We ran GGA-PBEsol on pyrite-type PtAs2 and found that its calculated largest eigenvalue gap in the neighborhood of the Fermi level is 0.208 eV and its calculated E_LUMO − E_HOMO is 0.208 eV. In the lab, it shows a band gap of 0.5 eV.
We ran rev-vdW-DF2 on an atomically thin sheet of MoSeTe (C2/m) (2-layer stack) and found that its mean distance to the closest neighbouring atom is 2.601 angstrom, its out-of-plane distance between the outermost atoms is 10.57 angstrom and its mean spacing of neighbouring layers is 6.897 angstrom.
When the (010) facet of intermetallic InSn (Cmme) (4.6 Å thick film) is calculated with GGA-PBE, the mean distance to the closest neighbouring atom is 3.164 angstrom, the height difference between the highest and lowest nuclei in the film is 2.250 angstrom and the shortest interatomic distance is 3.119 angstrom.
We ran GGA-PBE on a neutral zirconium vacancy (V_Zr) in hafnium zirconium oxide HfZrO4 (P-4m2) (vs. pure elements, 24 atoms/cell) (remark: doubtful: it includes the strain energy of another functional's geometry) and found that its formation energy is 15.8 eV.
We ran GGA-PBE on the (0001) surface of α-Ga2O3 (R-3c) (9.1 Å film) and found that its calculated energy band gap is 2.6 eV. In experiments on bulk Ga2O3 (α, corundum, R-3c), the band gap is 5.1 eV.
We ran r²SCAN on intermetallic Pt4AlGa7 (P-43m) and found that its volume is 17 A^3/atom.
We ran PET-OMat-S+D3(BJ) (machine-learned potential) on In5PAs4 (Cm) and found that its bulk modulus B is 56 GPa.
When phosphorus-site carbon (C_P) in CuAu-ordered Ga2PAs (substitution level 1/8) is calculated with vdW-DF (remark: doubtful: it includes the strain energy of another functional's geometry), the substitution energy is 2.7 eV.
When the (010) surface of ZrO2 (Pca21) (15.2 Å film) is calculated with HSE06@PBE, the electron affinity (EA) is 3.0 eV. Experimentally, ZrO2 (phase not stated) has an electron affinity of 2.07 eV.
When the (0001) facet of hexagonal close-packed Ni (4.0 Å thick film) is calculated with LDA, the magnetic moment per atom is 0.6 μB per atom.
When gallium-site germanium (Ge_Ga) (site 2 of 3) in gallium niobium nitride Ga3Nb3N8 (Pm) (substitution level 1/6) is calculated with GGA-PBE, the substitution energy is 1.0 eV.
When an atomically thin sheet of Ga2SeS (C2/m) (1-layer-thick film) is calculated with PBE+D3(BJ), the calculated energy band gap is 2.2 eV.
When a neutral palladium vacancy (V_Pd) in cobalt palladium telluride CoPdTe4 (P2/m) (vs. pure elements, 24 atoms/cell) is calculated with LDA, the formation energy is 1.7 eV.
We ran GGA-PBE on VTaC2 (P4/mmm) and found that its elastic tensor component C13 is 114.5 GPa, its elastic tensor component C33 is 694.8 GPa, its elastic tensor component C44 is 180.0 GPa, its VRH Poisson's ratio is 0.215, its polycrystalline longitudinal elastic wave velocity vl is 7.596 km/s and its isotropic aggregate VS is 4.579 km/s.
We ran GGA-PBE on the (010) surface of monoclinic Ga2S3 (Cc) (13.1 Å film) and found that its mean distance to the closest neighbouring atom is 2.270 angstrom, its height difference between the highest and lowest nuclei in the film is 13.01 angstrom and its shortest interatomic distance is 2.192 angstrom.
When intermetallic AuMnSn (F-43m) is calculated with GGA-PBEsol, the lattice constant a is 6.262 angstrom. In experiments on it, a = 6.341 Å.
When a neutral aluminum vacancy (V_Al) (site 2 of 5) in gallium aluminum nitride GaAl7N8 (Pmm2) (vs. pure elements, 32 atoms/cell) is calculated with GGA-PBEsol, the formation energy is 9.4 eV.
When AgSiF6 (P-1) is calculated with PBE+D3(BJ), the formation energy is -2.3 eV/atom.
We ran GGA-PBEsol on Ag4Pb2HfSnSe8 (C2) and found that its CBM effective mass is 0.60 m_e.
When the (010) surface of Cd2ZnS2Se (Imm2) (18.2 Å film) is calculated with HSE06@PBE, the calculated minimum direct energy gap is 2.252 eV.
When the (110) facet of strontium boride SrB6 (Pm-3m) (5.9 Å thick film) is calculated with PBEsol+D3 (remark: doubtful: it includes the strain energy of another functional's geometry), the surface energy γ is 3.2 J m⁻².
When P substituting for Sb (next to 1 Cd and 3 Sn) in CdSnSb2 (R3m) (1 in 14) is calculated with PBE+D3 (remark: doubtful: it includes the strain energy of another functional's geometry), the substitution energy is 0.3 eV.
We ran PBE+D3(BJ) on a sheet of 2H-PbI2 (P-3m1) (1 layer) and found that its frequency of the lowest Γ-point optical mode (negative values denote imaginary frequencies) is 60.88 cm⁻¹.
We ran PBE+rVV10L on the sodium silver copper chloride NaAg2Cu3Cl6 (P31m) (remark: doubtful: it includes the strain energy of another functional's geometry) and found that its formation energy is -0.6 eV/atom.
We ran r²SCAN+SOC on the (001) facet of Pd (7.8 Å thick film) and found that its density of states N(E) averaged over approximately EF ± 0.2 eV is 1.946 states/eV per atom.
We ran GGA-PBE on a neutral oxygen vacancy (V_O) (next to 4 Li and 1 Ti) in lithium titanium oxide Li8TiO6 (P6_3cm) (vs. pure elements, 30 atoms/cell) (remark: doubtful: it includes the strain energy of another functional's geometry) and found that its formation energy is 6.3 eV.
When a neutral cesium interstitial (Cs_i) in Cs2SnI6 double perovskite (vs. pure elements, 36 atoms/cell) is calculated with vdW-DF-cx (remark: doubtful: it includes the strain energy of another functional's geometry), the formation energy is -2.6 eV.
When beta-Li3PO4 is calculated with GGA-PBEsol, the lattice constant a is 6.097 angstrom, the b-axis length is 5.229 angstrom, the c-axis length is 4.842 angstrom, the density is 2.491 g cm⁻³, the mean distance to the closest neighbouring atom is 1.693 angstrom and the P–neighbour distance averaged over the 4 closest atoms is 1.554 angstrom. In experiments on it, a = 6.13, c = 4.87 Å (powder X-ray diffraction, on the paper's own axes) and the density is 2.46 g/cm³ (lithiophosphate, measured specific gravity).
We ran GGA-PBE on the (001) surface of MnP-type IrSi (Pnma) (9.4 Å film) (remark: doubtful: it includes the strain energy of another functional's geometry) and found that its surface energy γ is 2.3 J m⁻².
We ran LDA on the (100) surface of In2O3 (C2/m) (19.3 Å film) (remark: doubtful: it includes the strain energy of another functional's geometry) and found that its surface energy γ is 0.8 J m⁻².
When the (010) facet of silver sulfide Ag2S (Cmcm) (3.5 Å thick film) is calculated with r²SCAN, the electron affinity (EA) is 3.4 eV. In the lab, Ag2S (P21/c) shows an electron affinity of 3.66 eV.
When a sheet of SnAsSe3 (R-3) (2 layers) is calculated with HSE06@PBE, the calculated energy band gap is 0.8 eV.